DFT results

According to PBEsol, Ge substituting for Sb in CuMnSb [I-4m2] (1 in 8) has a length of lattice vector a of 4.233 Å, a length of lattice vector c of 5.849 Å, an average distance from the impurity site to the 4 nearest atoms of 2.499 Å and a ΔV_atom/V_atom of -1.978 %.

At the HSE06 level, a (11-20) slab of ZrSiC2 [R3m] (d_slab = 9.9 Å) shows a theoretical band gap of 1.5 eV.

At the HSE06@PBE level, the (101) surface of CdIn2Se4 [I-42m] (15.9 Å film) shows a theoretical band gap of 1.6 eV. When bulk CdIn2Se4 (P-42m) is measured, the band gap is 1.55 eV (photocurrent spectral response in a photoelectrochemical cell).

According to PBEsol, a neutral K vacancy in KTaO3 [Pm-3m] (40-atom cell, from the pure elements) has an E_f of 4.4 eV.

At the PBE+D3(BJ) level, α-Ga2O3 [R-3c] shows an average volume per atom of 10 Å³/atom. Experiment gives Ga2O3 (C2/m) a volume of 10.44 Å³/atom (273 K, diffraction).

At the r²SCAN+D4 level, a neutral Ga vacancy (site 3 of 3) in Ga3AlO6 [R3] (40-atom cell, from the pure elements) (remark: doubtful: it includes the strain energy of another functional's geometry) shows an E_f of 9.9 eV.

At the BLYP level, Ru2Al3 [I4/mmm] shows a theoretical band gap of 0.0 eV.

According to LDA, Sc2Ge2Se5 [P-3m1] has a theoretical band gap of 0.6 eV.

According to HSE06@PBE, a film with its surfaces parallel to the (001) planes of SiO2 (roughly 9 angstroms thick) has a theoretical band gap of 5.5 eV.

According to r2SCAN, a film with its surfaces parallel to the (110) planes of tin selenide (SnSe) (~11 Å thick, outermost Se replaced by S) (remark: doubtful: the k-mesh, or the interpolation on it, may be too coarse) has a vacuum work function of 4.0 eV.

According to PBEsol, Ru2CoNi intermetallic [Pmmm] has an average volume per atom of 12 Å³/atom.

At the PBE level, In2Ga4ScAlO12 [P1] shows a theoretical band gap of 1.8 eV.

At the PBEsol level, RbK5F6 [C2/m] (remark: doubtful) shows an orientationally averaged effective hole mass (harmonic average) of 3.170 m_e.

According to r²SCAN+D3(BJ), ordered Al0.5In0.5GaO3 [Cm] (remark: doubtful: it includes the strain energy of another functional's geometry) has a formation energy per atom of -2.3 eV atom⁻¹.

At the LDA level, a sheet of NbSe2 [P63/mmc] (3 layers) shows an electronic density of states near the Fermi level (within about 0.2 eV) of 0.866 states/eV per atom.

At the LDA level, PbO [Pmn21] (remark: doubtful) shows an average volume per atom of 18 Å³/atom. In the lab, PbO (P4/nmm) shows a volume of 19.88 Å³/atom (300 K, diffraction).

At the PBE level, C on the N site (next to 4 Ge) in ordered Sn0.5Ge2.5N4 [R-3m] (1/16 substitution) shows a length of lattice vector a of 5.969 Å, a length of lattice vector c of 14.88 Å, an average distance from the impurity site to the 4 nearest atoms of 2.065 Å and a ΔV_atom/V_atom of 0.911 %.

At the PBE level, a (110) slab of zinc-blende BiTl (d_slab = 7.4 Å) shows a vacuum work function of 4.2 eV.

At the LDA level, a 2D form of 1T-HfSe2 (1-layer slab) shows a formation energy per atom of -1.3 eV atom⁻¹.

At the rev-vdW-DF2 level, Bi on the Te site in CdI2-type TiTe2 (25% Bi-doped, under -1.6% (0001) epitaxial strain) shows a length of lattice vector a of 3.693 Å, a length of lattice vector c of 6.720 Å, an average distance from the impurity site to the 3 nearest atoms of 2.978 Å and a ΔV_atom/V_atom of 1.966 %.

According to PET-OMat-S (machine-learned potential), P substituting for S (site 4 of 6) in Be2Zn6S6TeSe [Pm] (1 in 12) has a ΔE_sub of 1.7 eV.

At the optB88-vdW level, the (11-20) surface of BaAg2Ga [R-3m] (6.9 Å film) shows a theoretical band gap of 0.0 eV.

At the PBE level, a (110) slab of chromium silicide (CrSi2) [I4/mmm] (d_slab = 13.1 Å) (remark: doubtful) shows a vacuum work function of 4.2 eV. Experimentally, CrSi2 (P6222) has a work function of 3.9 eV (approximate mid-value of reported values).

At the r2SCAN level, a neutral In vacancy defect in InPS4 [I-4] (supercell of 30 atoms) shows a total spin magnetic moment of the cell of 1 μB and a highest spin magnetic moment among all atomic sites of 0.255 μB.